| crystal | symmetry | case | method | result | experimental value |
|---|---|---|---|---|---|
| tetragonal AlNaSi | P4/nmm | - | r2SCAN | mean atomic volume 20.6 A^3/atom | volume = 21.03 Å³/atom (diffraction) |
| hexagonal Li13N5Ni2 | P6/mmm | - | r2SCAN | ΔHf -0.42 eV/atom | - |
| trigonal AsLi8Sn | P-3m1 | NM calculation | PBE | mass per unit volume 2.42 g/cm^3; cohesive energy of the solid 2.31 eV/atom; D(EF) 0.15 per eV per atom | - |
| NaCaN | P42/mmc | - | r2SCAN | mass per unit volume 2.30 g/cm^3; cohesive energy of the solid 2.90 eV/atom | - |
| trigonal CuIrS3 | P3m1 | - | r2SCAN | shear modulus 59 GPa; E 153 GPa | - |
| monoclinic tantalum tetraboride | C2/m | NM calculation | r2SCAN | ΔHf -0.34 eV/atom | - |
| AlSbO3 | R-3 | - | PBE | ΔHf -2.15 eV/atom | - |
| monoclinic zinc aluminum telluride | Pc | - | r2SCAN+rVV10 | mass per unit volume 4.89 g/cm^3; formation energy ΔEcp relative to the most competing phases 7 meV per atom; cohesive energy of the solid 3.29 eV/atom | ZnAl2Te4 (defect chalcopyrite (uncertain), I-4): density = 4.95 g/cm³ |
| trigonal CdMnS2 | P3m1 | - | r2SCAN | maximum atomic magnetic moment μ_max 4.21 μ_B; volume magnetization μ0M 0.00 T; E(lowest non-FM order) − E(FM) -82 meV per magnetic atom | - |
| monoclinic H7Ni2Yb | C2/m | - | r2SCAN | magnetic moment 0.00 μB/atom | - |
| monoclinic Cu2O4PdZn | C2/c | - | r2SCAN | magnetic moment 0.00 μB/atom | - |
| cubic Cd2Mg3Pd2Sc5 | F-43m | - | r2SCAN | magnetic moment 0.00 μB/atom | - |